* 1T-PdSe₂, isolated sheet, 4-layer-thick film: HSEsol work function φ 5.30 eV; vs lab value: PdSe2 (puckered pentagonal layered, Pbca): work function 4.88 eV (film, 20 layers, Kelvin probe force microscopy)
* LaAgCdP₂ (space group P3m1), nickel-on-silver substitution, sublattice concentration 1/9: LDA (remark: doubtful: it includes the strain energy of another functional's geometry) energy of substitution 0.22 eV
* Ru₅Co (space group P3̄m1), silver-on-ruthenium substitution (site 5 of 5), 2.5% Ag doping: GGA-PBEsol (remark: doubtful) total spin magnetic moment of the cell 8.688 μB
* ScTaCo2Bi2 (space group Pmn21): r²SCAN a-axis length 4.310 Å, b-axis lattice constant 8.635 Å, length of lattice vector c 6.106 Å, calculated density 11.13 g/cm³, ⟨dNN⟩ 2.546 Å, minimum nearest-neighbour distance 2.421 Å
* Hf₃Zr₃Ti₂N₈ (space group Cm), neutral titanium monovacancy (site 2 of 2), pure-element reservoirs, 48-atom supercell: HSE (remark: doubtful: it includes the strain energy of another functional's geometry) E_form 2.19 eV
* ZnGeO₃ ilmenite, silicon-on-zinc substitution, sublattice concentration 1/8: HSE computed widest band gap in the vicinity of the Fermi level 3.059 eV, computed HOMO-LUMO energy gap ΔEHL 1.431 eV
* Heusler Co₂MnGa, iridium-on-gallium substitution, sublattice concentration 1/8: PBEsol+DMFT largest local d moment surviving at long times in the paramagnet 3.342 μB, largest equal-time local magnetic moment of any d shell 3.549 μB
* Ir₂In₃, (0001)-oriented slab, ~11 Å thick, outermost In replaced by Zn: GGA-PBEsol work function φ 4.39 eV